DFT results

Crystal & Symmetry & Case & experiment & Theory & Remark & Result \\
\hline
S$_3$Cl$_2$ & P2$_1$/c, no. 14 & - & - & SevenNet-l3i5+D3(BJ) (machine-learned potential) & - & compression modulus 15 GPa \\
Li5TaO5 & C2/m & - & - & vdW-DF-cx & doubtful & harmonic mean of the directional hole effective masses 1.886 mₑ \\
YTiO$_3$ & Pm$\bar{3}$m, no. 221 & - & - & DFT-PBEsol & - & ρ 5.411 g/cm3; mean distance to the closest neighbouring atom 2.080 Å; a-axis length 3.842 Å; avg. NN distance at the Ti site (6 neighbors) 1.921 Å \\
Ga$_2$AlPAs$_2$ & I$\bar{4}$m2, no. 119 & ε = +1.5% along [100], all other strain components zero & - & DFT-PBEsol & - & E$_{strained}$ − E$_{unstrained}$ 1.995 meV/atom; tension-positive uniaxial stress 2.057 GPa \\
Cs$_2$SnGeCl$_6$ & Pm, no. 6 & - & - & DFT-PBEsol & - & calculated lowest direct band-gap energy E$_{dir}$ 3.311 eV \\
AlB5P6 & Amm2 & - & - & optB88-vdW & - & D(E) averaged from about 0.4 eV below to about 0.4 eV above E$_F$ 0.060 states/eV per atom \\
In$_2$Ga$_2$PSbAs$_2$ & C2, no. 5 & at a pressure of 4 GPa & - & DFT-PBE & doubtful: the gap is so narrow that the bands may be inverted & harmonic mean of the directional hole effective masses 0.043 mₑ \\
B2 MnPd & Pm$\bar{3}$m, no. 221 & - & volume = 15.63 Å³/atom (diffraction) & PET-OMat-S (machine-learned potential) & - & average volume per atom 15.2 Å³ per atom \\
GeV$_2$C$_2$Sn & P3m1, no. 156 & - & - & DFT-PBE & - & D(E) averaged from about 0.2 eV below to about 0.2 eV above E$_F$ 0.942 states/eV per atom \\
Sc2O3 & P-421c & - & Sc2O3 (Ia-3): band gap = 6.0 eV (approximate) & DFT-PBE & - & calculated bandgap energy 4.16 eV \\
MoSeTe & - & 2D slab & - & DFT (LDA) & doubtful & conduction band minimum below the vacuum level 4.47 eV \\
CoAg2Cu & Pmm2 & - & - & DFT-PBEsol & - & average volume per atom 13.9 Å³ per atom \\
wurtzite BN & - & - & - & PET-OMAD-S+D3(BJ) (machine-learned potential) & - & lowest zone-center optical phonon frequency (negative if imaginary) 447.3 1/cm \\
β-GaAlO3 & C2/m & - & GaAlO3 (alloy, R-3c): band gap = 6.45 eV (film, XPS energy-loss onset) & PBE+D3 & - & calculated lowest direct band-gap energy E$_{dir}$ 3.091 eV \\
SiO$_2$ & P6$_3$22, no. 182 & biaxially strained by +2.4% in the (0001) plane & - & non-SCC DFTB (tight binding) & - & E$_{strained}$ − E$_{unstrained}$ 3.268 meV/atom; mean in-plane normal stress in the tension-positive convention 1.464 GPa \\
ordered Ge$_{0.5}$Si$_{0.5}$O$_2$ & Cmmm, no. 65 & uniaxial [100] strain of -0.8% & - & PET-OMAD-S (machine-learned potential) & - & E$_{strained}$ − E$_{unstrained}$ 0.827 meV/atom; tension-positive uniaxial stress -3.911 GPa \\
TaRu2Ag & Fm-3m & at 20 GPa & - & LDA+SOC & - & calculated bandgap energy 0.00 eV \\
Ru$_2$PtNi & P3m1, no. 156 & - & - & PW91 & - & calculated bandgap energy 0.00 eV \\
α-CdIn$_2$Se$_4$ & - & ε = -3.6% along [100], all other strain components zero & - & DFT-PBEsol & - & E$_{strained}$ − E$_{unstrained}$ 5.977 meV/atom; tension-positive uniaxial stress -1.808 GPa \\
ScAlGa$_2$N$_4$ & R3m, no. 160 & +1.6% equibiaxial strain in (0001), other strain components zero & - & DFT-PBE & - & ε$_s$ 86.6 \\
MoTaS$_3$Se & P3m1, no. 156 & - & - & PBE+D3(BJ) & - & average volume per atom 18.6 Å³ per atom \\
antifluorite Mg$_2$Pb & - & at a pressure of 6 GPa & Mg2Pb (Fm-3m) at ambient pressure: hole mass = 0.35 m_e & mBJ & doubtful: the gap is so narrow that the bands may be inverted & harmonic mean of the directional hole effective masses 0.138 mₑ \\
Ga$_3$AlN$_2$P$_2$ & Cm, no. 8 & - & - & DFT-r2SCAN & - & a-axis length 12.97 Å; b 3.504 Å; lattice constant c 6.070 Å; ρ 4.429 g/cm3; mean distance to the closest neighbouring atom 2.062 Å; ∠(a, c) of the conventional cell 117.6 degrees \\
Mo2Se3Te & P3m1 & -2.25% biaxial strain in the (0001) plane & Mo2Se3Te (alloy, P63/mmc): optical gap = 1.42 eV (1 layer, photoluminescence peak) & GLLB-SC & - & calculated bandgap energy 1.04 eV \\